Calculated properties

At the DFT-PBE level, TiVO4 (P-42_1m, No. 113) ((2,2) superlattice) shows a calculated band gap Eg of 0.0 eV.

At the PBE+D3(BJ) level, a freestanding sheet of hafnium diselenide (HfSe2) (bilayer, 180° twist, Se on top of Hf) shows an interlayer binding energy Eb of the two sheets of 0.389 J m⁻².

At the DFT (LDA) level, ordered Hf0.5Zr0.5STe (Pm, No. 6) shows an E_form of -1.4 eV per atom.

At the revTPSS level, Fe2Ni2Co (P4/m, No. 83) ((1,1) superlattice) shows a net magnetization of 1.6 μ_B/atom.

At the rSCAN level, Nb6InPt (Pm-3, No. 200) ((1,1) superlattice) shows an electronic DOS in a window of about ±0.4 eV centered on the Fermi energy of 1.107 states/eV per atom.

At the PET-OMat-S (machine-learned potential) level, LaPd2Ge2 (I4/mmm, No. 139) shows an E_form of -0.9 eV per atom.

At the PBE+D3(BJ) level, ordered W0.5Mo0.5SSe (P3m1, No. 156) shows an atomic volume of 18 Å³ per atom.

According to DFT-PBEsol, Cd3HgSeSTe2 (P3m1) (1 + 1 superlattice) has a D_calc of 6.177 g/cm^3, a mean nearest-neighbor separation of 2.648 Å, a unit-cell parameter a of 4.408 Å, a lattice parameter c of 14.45 Å, a mean interatomic distance between selenium and its 4 nearest neighbouring atoms of 2.664 Å and a mean interatomic distance between sulfur and its 4 nearest neighbouring atoms of 2.598 Å.

According to MACE-MPA-0 (machine-learned potential), ScInAlGaO6 (R3) (1 + 1 superlattice) has a compression modulus of 164 GPa.

According to MACE-MPA-0 (machine-learned potential), ordered Al0.25In0.25Ga0.5Sb (P3m1, No. 156) ((1,1) superlattice) has a G_Hill of 23.26 GPa, a Hill-averaged Young's modulus of 59.86 GPa, an elastic stiffness c11 of 79.02 GPa, an elastic stiffness c12 of 35.17 GPa, an elastic stiffness c13 of 25.54 GPa and an elastic stiffness c33 of 91.09 GPa.

According to DFT (LDA), a freestanding sheet of BiSbSeTe2 (parallel bilayer, Te-on-Se stacking) has an E_vac − E_CBM of 4.7 eV.

At the DFT (r2SCAN) level, CuPt-ordered GaP0.5As0.5 (remark: doubtful: it includes the strain energy of another functional's geometry) shows an E_form of -0.5 eV per atom.

According to LDA+U, a freestanding sheet of Cr2Se2Te (double layer, no relative rotation, tellurium above deeper-lying selenium) has a largest local magnetic moment (spin contribution) of 3.272 μ_B.

At the DFT-PBEsol level, H2Cd2O2BrCl (P3m1, No. 156) ((1,1) superlattice) shows a harmonic mean of the directional hole effective masses of 0.841 m₀, a G_Hill of 14.29 GPa, a Hill-averaged Young's modulus of 38.41 GPa and a Γ-point frequency of the computational cell's topmost phonon branch of 3571 cm⁻¹.

According to rigid-ion Morse (force field), ordered Sr0.5Ca0.5CoO2 (P4/mmm, No. 123) ((2,2) superlattice) (remark: doubtful: it relaxed to a cell whose proportions differ from the given one's by over 8%) has an atomic volume of 13 Å³ per atom.

According to revPBE+D3(BJ), a freestanding sheet of antimony triselenide (Sb2Se3) (parallel bilayer, Se-on-Sb stacking) has an E_vac − E_VBM of 5.1 eV.

In the lab, AlAg (R-3m) shows a volume of 17.18 Å³/atom (diffraction). At the DFT-PBE level, AlAg (P4/mmm, No. 123) ((1,1) superlattice) shows an atomic volume of 17 Å³ per atom.

According to DFT (LDA), Sc2V2AlGaAs2 (Pm) (1 + 1 superlattice) (remark: doubtful: it includes the strain energy of another functional's geometry) has an E_form of -0.5 eV per atom.

According to DFT (LDA), a sheet of MnBi2Te4 (two layers, parallel, Te over a deeper Te) has a largest local magnetic moment (spin contribution) of 4.010 μ_B.

According to DFT-PBEsol, Cd2SSe (P-4m2) has a D_calc of 5.266 g/cm^3, a mean nearest-neighbor separation of 2.561 Å, a unit-cell parameter a of 4.217 Å, a lattice parameter c of 5.956 Å and a mean interatomic distance between selenium and its 4 nearest neighbouring atoms of 2.624 Å.

At the DFT (r2SCAN) level, CuAu-ordered Al0.5Ga0.5N (P-4m2, No. 115) ((1,1) superlattice) shows an atomic volume of 11 Å³ per atom.

At the PET-OMAD-S (machine-learned potential) level, Sc2NbVSi4 (Pm, No. 6) ((2,2) superlattice) shows an E_form of -0.7 eV per atom.

At the DFT-PBEsol level, Cd2Hg2Zn2Se3S3 (Pc, No. 7) ((2,2) superlattice) shows an atomic volume of 25 Å³ per atom.

At the r2SCAN+rVV10 level, a freestanding sheet of SbGaSe2S (remark: doubtful) shows an E_vac − E_CBM of 4.8 eV.